DFT results

DFT-r2SCAN gives the neutral C interstitial in La3N2S (#164) (24-atom supercell) a density of states within about 0.4 eV of the Fermi level of 0.223 states/eV per atom.
SG4 gives the neutral C interstitial in Ba8Bi5Te (#82) (28-atom cell, chemical potentials of the pure elements) (remark: doubtful: it includes the strain energy of another functional's geometry) a defect formation energy of 3.25 eV.
DFT-PBEsol predicts that MgCdSeTe(11-20) (#160) (slab thickness = 6.6 Å) has a surface energy of 0.37 J/m2.
DFT-r2SCAN gives La2Pd3Zn6(10-10) (#189) (slab thickness = 13.2 Å) a computed band gap of 0.00 eV.
TM predicts that rock-salt InAs (#225) (remark: doubtful) has a density of states within about 0.4 eV of the Fermi level of 0.550 states/eV per atom.
vdW-DF-cx predicts that a (100) film of ScAu8Ag2 (about 14 Å thick (on the ordered crystal's own axes), with Zn for the outermost Ag) has a density of states within about 0.2 eV of the Fermi level of 0.281 states/eV per atom.
PET-OMAD-S (machine-learned potential) predicts that LiInSe2(10-10) (#166) (slab thickness = 11.2 Å) has a surface energy of 0.82 J/m2.
DFT-HSE06 predicts that SrRhZn(100) (#129) (slab thickness = 4.5 Å) (remark: doubtful: it includes the strain energy of another functional's geometry) has a surface energy of 0.84 J/m2.
DFT-PBEsol gives KCaSbI6 (#149) (remark: doubtful) a hole mass (harmonic mean over directions) of 4.905 m_e.
DFT-HSE06 gives Ag3TeSe3F (R3m) a computed band gap of 1.60 eV.
DFT-HSE06 predicts that cubic ZnO2(001) (slab thickness = 7.3 Å) has an electron affinity of 2.27 eV.
DFT-HSE06 gives Hf3ZrRh2(110) (#123) (slab thickness = 6.9 Å) a work function of 3.91 eV.
PBEsol+DMFT predicts that PdAgBr6 (#12) has a largest lasting moment of a d shell in the paramagnet of 0.037 μB, a largest instantaneous moment of a d shell of 0.990 μB and a mass enhancement of the quasiparticles of 1.003.
DFT-PBEsol predicts that a thin (010)-oriented layer of MgCd4Se5 (≈9-Å-thick layer, film plane {110} in the underlying cubic frame, outermost Se exchanged for S) has an electron affinity of 4.33 eV.
DFT-PBEsol predicts that Ga substituting for Fe (15-fold site) in Fe5Si3 (P63/mcm) (1 in 20) has a substitution energy of 0.73 eV.
Experiment gives MgZn3O4 (alloy, P63mc) a band gap of 3.83 eV (film, optical absorption). DFT-r2SCAN predicts that MgZn3O4 (Pmmm) has a computed band gap of 1.98 eV.
When LaTiO3 (Pnma) is measured, a = 5.612 Å (polycrystal, powder diffraction, on the paper's own axes). DFT-r2SCAN predicts that orthorhombic LaTiO3 (Pnma) has a lattice constant a of 5.593 Å, a lattice constant b of 7.902 Å and a lattice constant c of 5.558 Å.
DFT-HSE06 predicts that Ir3Ga2Al(110) (#123) (slab thickness = 8.5 Å) has a work function of 5.14 eV.
DFT-PBEsol gives FeRhCoGa(110) (#216) (slab thickness = 6.2 Å) a net moment of 1.14 μB/atom.
DFT-HSE06 gives Zn2Cd2SSeTe2 (#81) a volume of 27.9 Å³/atom.
Experimentally, Sb4S3Se3 (alloy, Pnma) has a band gap of 1.33 eV (nanostructure, optical absorption). HSE06@PBE gives Sb4S3Se3 (#26) a computed smallest direct gap of 1.564 eV.
DFT-PBEsol predicts that a neutral vacancy on the Al sublattice in a sheet of AlOCl (24-atom supercell) has a largest spin moment on one atom of 0.891 μB.
DFT-r2SCAN gives a neutral Mn-on-Sc antisite in ScMnRuSi2 (I-4m2) (25-atom cell, from the pure elements) a defect formation energy of 2.53 eV.
WC gives Ag2SiTe3(010) (#36) (slab thickness = 3.8 Å) an ionization energy of 5.21 eV.